Simulation summary

crystal  symmetry  system  theory  V/N [Å³/atom]  experimental value
AlB2N3  Cmc21  +0.8% biaxial strain in the (010) plane  DFT (r2SCAN)  7.3  -
B1 HfC  -  -  DFT (PBE)  12.5  -
CuInW2O8  C2/c  +1.2% biaxial strain in the (100) plane  PET-OMAD-S (machine-learned potential)  11.7  unstrained CuInW2O8 (C2/c): volume = 11.68 Å³/atom (diffraction)
RbAlPBr  Cc  -  PBE+D3(BJ)  31.0  -